DFT (r2SCAN) run on CdCrNiO₄ (Cmcm, No. 63) finished: highest spin moment of any atom = 1.880 μ_B
PBE+U run on Ba2RuCoO6 (P3m1) finished: highest spin moment of any atom = 2.870 μ_B
PBE+U run on Fe₃PbSeO₈ (Fdd2, No. 43) finished: highest spin moment of any atom = 4.210 μ_B
DFT-PBE run on Lu₂Fe₂In (P4/mbm, No. 127) finished: highest spin moment of any atom = 1.890 μ_B
HSEsol run on double perovskite Ba₂CaOsO₆, at 3 GPa finished: highest spin moment of any atom = 0.919 μ_B
DFT-PBEsol run on Fe4Ni (I4/mmm) finished: highest spin moment of any atom = 2.623 μ_B
hybrid DFT (HSE06) run on AlVO3 (Pm-3m) finished: highest spin moment of any atom = 1.977 μ_B
DFT (LDA) run on LaGdO₂S (P3m1, No. 156) finished: highest spin moment of any atom = 6.879 μ_B
PBE+U run on Zn3TlCrO6 (R3m) finished: highest spin moment of any atom = 3.040 μ_B
DFT-PBE run on calcite-type iron(III) borate (R3̄c, No. 167) (remark: not the ground state) finished: highest spin moment of any atom = 3.921 μ_B [experiment: ordered moment = 4.7 μB (for Fe, at 77 K)]
DFT (r2SCAN) run on Fe₄SiO₇ (P3, No. 143) finished: highest spin moment of any atom = 3.970 μ_B
PBE+U run on NaLuMn6O8 (R3) finished: highest spin moment of any atom = 4.540 μ_B
PBE+U run on Li₃AgMn₂O₆ (C2/m, No. 12) finished: highest spin moment of any atom = 3.340 μ_B
RPBE run on HfNbV₂O₈ (C2/m, No. 12), +2.4% biaxial strain in the (100) plane finished: highest spin moment of any atom = 1.478 μ_B
hybrid DFT (HSE06) run on chromium thiobromide (CrSBr) (Pmmn, No. 59) finished: highest spin moment of any atom = 3.102 μ_B [experiment: ordered moment = 3.09 μB (for Cr, at 1.8 K, by neutron diffraction, on a powder)]
PBE+U run on NiMn₆SnO₁₂ (Cm, No. 8) finished: highest spin moment of any atom = 4.000 μ_B
DFT (r2SCAN) run on AgBiMn₂O₆ (Cmmm, No. 65) finished: highest spin moment of any atom = 3.210 μ_B
PBE+U run on CsNiGaF₆ (Imma, No. 74) finished: highest spin moment of any atom = 1.840 μ_B
PBEsol+U run on cubic perovskite KNiF3 (Pm-3m), +1.5% biaxial strain in the (001) plane, other dimensions held (remark: not the ground state) finished: highest spin moment of any atom = 1.804 μ_B, strain energy = 4.045 meV per atom, mean in-plane stress (negative in compression) = 3.121 GPa [experiment: unstrained KNiF3 (cubic, Pm-3m): ordered moment = 2.2 μB (for Ni, 4.2 K)]
PBE+U run on NaLiFeF₄ (Imma, No. 74) finished: highest spin moment of any atom = 3.780 μ_B
DFT-PBE run on VAl₃O₆ (R3, No. 146), -1% biaxial strain in the (0001) plane finished: highest spin moment of any atom = 1.820 μ_B, strain energy = 3.042 meV per atom, mean in-plane stress (negative in compression) = -5.005 GPa
DFT-PBEsol run on CaCuF₄ (I4/mcm, No. 140) finished: highest spin moment of any atom = 0.712 μ_B
WC run on LiNi (Pm3̄m, No. 221), on the lattice of LiAu finished: highest spin moment of any atom = 0.310 μ_B
DFT (r2SCAN) run on SrYNiO₄ (Pnma, No. 62) finished: highest spin moment of any atom = 0.860 μ_B
DFT (r2SCAN) run on NaYCr₃O₈ (P3m1, No. 156) finished: highest spin moment of any atom = 2.260 μ_B
PBE+U run on Ti₃VO₈ (Cm, No. 8) finished: highest spin moment of any atom = 1.036 μ_B
DFT-PBE run on NaVS2 (C2/m), +4.5% biaxial strain in the (001) plane, other dimensions held finished: highest spin moment of any atom = 1.860 μ_B
revPBE run on BaMnPBi (I4/mmm) finished: highest spin moment of any atom = 3.276 μ_B
DFT-PBEsol run on Bi₂FeAlO₆ (R3, No. 146), +6.75% shear strain between [1-100] and [0001] finished: highest spin moment of any atom = 3.943 μ_B, strain energy = 7.642 meV per atom, shear stress τ = 2.926 GPa
hybrid DFT (HSE06) run on CuZnO₂ (P3m1, No. 156) finished: highest spin moment of any atom = 0.790 μ_B
LAK run on TiReS₂Se₂ (P6̄m2, No. 187), -2.25% biaxial strain in the (0001) plane, other dimensions held (remark: doubtful) finished: highest spin moment of any atom = 0.757 μ_B
DFT (r2SCAN) run on TiVO4 (P21/m), -4.5% biaxial strain in the (100) plane finished: highest spin moment of any atom = 0.990 μ_B